Calculated properties

In the lab, NiPbF6 (R-3) shows a volume of 13.71 Å³/atom (diffraction). DFT (PBEsol) gives NiPbF6 (R-3, rhombohedral) a volume of 14 Å^3/atom. r2SCAN+D3(BJ) gives Li3HTeO4 (P2_1/m, monoclinic) a unit-cell parameter a of 5.375 Å, a b of 6.287 Å and a lattice parameter c of 6.516 Å. DFT (PBEsol) predicts that Mg2LaY2 (Cmcm, orthorhombic) has a K0 of 40 GPa. PET-MAD-S 1.6 (machine-learned potential) gives Nb_Hf (q = 0) in Hf2NbC3 (I4/mmm, tetragonal) (30-atom supercell, referenced to the pure elements) a ΔEf of 0.8 eV.